First-principles data

Within SevenNet-l3i5 (machine-learned potential), PdRbCsF4 (#47) (remark: without LO-TO splitting) is found to have a highest phonon wavenumber at q = 0 (without LO–TO splitting) of 510 cm-1.
Within r2SCAN, Cd2Mg2SeS3 (#1) is found to have a static dielectric constant ε_0 of 9.0.
Sr2CaGaN3 (P4/mmm) (+1.8% shear strain between [110] and [001]) was studied in r2SCAN0, where its computed smallest valence-to-conduction band gap at the same k-point equals 1.222 eV, its E_strained − E_unstrained equals 0.547 meV atom⁻¹ and its shearing stress (τ) equals 0.529 GPa.
HfPdZn4 (P4/mmm) was studied in PET-MAD-S 1.6 (machine-learned potential), where its K_0 equals 106 GPa.
Within r2SCAN, Ni5MnP (#123) (remark: without LO-TO splitting) is found to have a highest phonon wavenumber at q = 0 (without LO–TO splitting) of 391 cm-1.
Within HSE06, Au3AsS4 (#31) (remark: doubtful: it relaxed to a cell whose proportions differ from the given one's by over 8%) is found to have a m_e* of 2.43 m_e.
Al5InN4P2 (#146) was studied in PET-OMat-S (machine-learned potential), where its stiffness matrix element C44 equals 33.67 GPa, its Poisson's ratio (Voigt–Reuss–Hill average) equals 0.298, its polycrystalline longitudinal sound velocity equals 7.284 km s⁻¹, its transverse sound velocity v_t of the polycrystalline aggregate equals 3.907 km s⁻¹ and its θ_D^el equals 522.8 K.
Ga5N2AsSb2 (Cm) was studied in PET-MAD-S 1.6 (machine-learned potential), where its K_0 equals 78 GPa.
PbSbO2F (#11) was studied in HSE06+BSE, where its index of refraction n at a wavelength of 589 nm accounting for electron-hole attraction equals 2.378.
TiGeTe (#129) was studied in PBEsol, where its min. optical phonon freq. at Γ (imag. as negative) equals 96.74 cm-1.
HfVS4 (P2/m) was studied in BEEF-vdW (remark: doubtful: it relaxed to a cell whose proportions differ from the given one's by over 8%), where its cell volume per atom equals 21.7 Å^3/atom.
Within r2SCAN, NiCu2Y6Mg3 (#65) is found to have a cell volume per atom of 24.1 Å^3/atom.
GaCu4Y (#65) was studied in PET-OMAD-S (machine-learned potential), where its cell volume per atom equals 14.7 Å^3/atom.
Within PBEsol+D3, Cs2YbCl4 (I4/mmm) is found to have a computed smallest valence-to-conduction band gap at the same k-point of 0.235 eV.
Within GFN1-xTB (tight binding), In4GaP4As (I-4m2) (at 2 GPa) is found to have a min. optical phonon freq. at Γ (imag. as negative) of 17.46 cm-1.
Within PBEsol+D3, zinc-blende CdSe (F-43m) is found to have a cell volume per atom of 27.1 Å^3/atom. As measured, CdSe (P63mc) has a volume of 28.05 Å³/atom (diffraction).
Hg2Cd3S4Te (#44) ((100) biaxial strain, ε = -1.5%) was studied in PBEsol (remark: without LO-TO splitting), where its highest phonon wavenumber at q = 0 (without LO–TO splitting) equals 276 cm-1.
Within r2SCAN, ZnFeLa2O6 (#148) (pressure: 20 GPa) (remark: doubtful) is found to have a min. optical phonon freq. at Γ (imag. as negative) of 43.34 cm-1.
Al2Ga2SrBa (#99) was studied in HSE12, where its cell volume per atom equals 26.6 Å^3/atom.
tungsten diboride (WB2) (#59) was studied in r2SCAN, where its density of electronic states g(E) within roughly 0.2 eV on either side of the Fermi level equals 0.147 states/eV per atom, its Hill shear modulus equals 251.3 GPa, its Young's modulus E in the Hill approximation equals 598.2 GPa, its Poisson's ratio (Voigt–Reuss–Hill average) equals 0.190, its polycrystalline longitudinal sound velocity equals 7.423 km s⁻¹ and its transverse sound velocity v_t of the polycrystalline aggregate equals 4.593 km s⁻¹.
Within rMS-RPBEl, ZnNiY2 (#123) is found to have a formation energy per atom of -0.36 eV per atom.
Within PBEsol, ordered MgS0.5Te0.5 (#156) (pressure: 1 GPa) is found to have a min. optical phonon freq. at Γ (imag. as negative) of 58.05 cm-1, an average κ_L at 300 K of 7.709 W/(m·K), an in-plane (⊥ c) lattice thermal conductivity at 300 K of 8.282 W/(m·K), a c-axis component of the lattice thermal conductivity tensor at 300 K of 6.563 W/(m·K) and a lattice thermal conductivity (κ_xx + κ_yy + κ_zz)/3 at 300 K with one isotope per element of 7.925 W/(m·K).
Within r2SCAN, W3V (#71) (with the lattice vectors of TaW3) is found to have a density of electronic states g(E) within roughly 0.2 eV on either side of the Fermi level of 0.410 states/eV per atom, a Fermi velocity averaged over the Fermi surface of 6.516 10⁵ m/s, a free-carrier plasma energy averaged over all directions of 5.961 eV and a ρ × λ (directional average) of 11.01 10⁻¹⁶ Ω m².
Within PET-MAD-S 1.6 (machine-learned potential), ZrMo2CN2 (#156) is found to have a Hill shear modulus of 67.47 GPa, a Young's modulus E in the Hill approximation of 186.4 GPa, a stiffness matrix element C11 of 379.5 GPa, a stiffness matrix element C12 of 183.3 GPa, a stiffness matrix element C13 of 220.4 GPa and a stiffness matrix element C33 of 347.9 GPa.